At the PBE+D3(BJ) level, Ti2Cl3I3 in Pm (+1.5% uniaxial strain along [010]) shows a volume of 30 Å^3/atom.
At the RPBE level, tetragonal WO₃ in P-42₁m, tetragonal (remark: doubtful: it includes the strain energy of another functional's geometry) shows a formation energy from the elements of -2.0 eV/atom. Experimentally, WO3 (P21/c) has a formation enthalpy of -842.9 kJ/mol.
According to HSEsol, tetragonal Ag₃PTe₄ in I-42m, tetragonal has a calculated E_gap of 0.5 eV.
At the PET-OMat-S (machine-learned potential) level, orthorhombic HfO₂ in Pbcn, orthorhombic shows a volume of 12 Å^3/atom. When HfO2 (P21/c) is measured, the volume is 11.53 Å³/atom (diffraction).
According to HSE06@PBE, orthorhombic SnSi₅ in Imm2, orthorhombic has a calculated E_gap of 0.9 eV.
At the DFT (PBE) level, Sb in Fm-3m shows a density of states within about 0.2 eV of the Fermi energy of 0.719 states/eV per atom and a mean magnitude of the group velocity on the Fermi surface of 13.41 10⁵ m/s.
At the WC level, trigonal ZrTaC in P3m1, trigonal (using the TaVC cell parameters) shows a calculated E_gap of 0.0 eV.
At the RPBE level, TaMoS2Te2 in P3m1 (+1.6% biaxial strain in the (0001) plane) shows a density of states within about 0.2 eV of the Fermi energy of 0.552 states/eV per atom.
According to DFT (LDA), Cu3S2Se in P-6m2 (-4.5% biaxial strain in the (0001) plane) has a density of states within about 0.4 eV of the Fermi energy of 0.250 states/eV per atom, an energy relative to the unstrained structure of 57.60 meV atom⁻¹ and a mean in-plane stress σ_∥ (positive = tensile) of -13.02 GPa.
At the DFT (PBEsol) level, K3Bi2 in C2/c shows a density of states within about 0.2 eV of the Fermi energy of 0.748 states/eV per atom.
According to PET-MAD-S 1.6 (machine-learned potential), orthorhombic Ta₂SrBaO₆ in Amm2, orthorhombic ([100] axis strained uniaxially by +2.4%) has an energy relative to the unstrained structure of 5.081 meV atom⁻¹ and a uniaxial tensile stress (negative in compression) of 5.089 GPa.
According to PBE0@PBE, orthorhombic SnGe₃O₈ in Cmmm, orthorhombic has a calculated minimum direct band gap of 3.310 eV.
At the DFT (r2SCAN) level, SnGe in P63mc (-1.6% uniaxial strain along [11-20]) (remark: without LO-TO splitting) shows a top zone-centre optical mode of 240 cm-1.
At the DFT (PBE) level, trigonal In₂BiAu₆Pd in P3m1, trigonal shows a volume of 22 Å^3/atom.
According to hybrid DFT (HSE06), colquiriite-type CrCaLiF₆ (ferromagnetic configuration) has a highest spin moment of any atom of 2.877 Bohr magnetons.
At the DFT (r2SCAN) level, monoclinic Hf₂CaBaO₆ in Pm, monoclinic (remark: doubtful: it includes the strain energy of another functional's geometry) shows a formation energy from the elements of -3.7 eV/atom.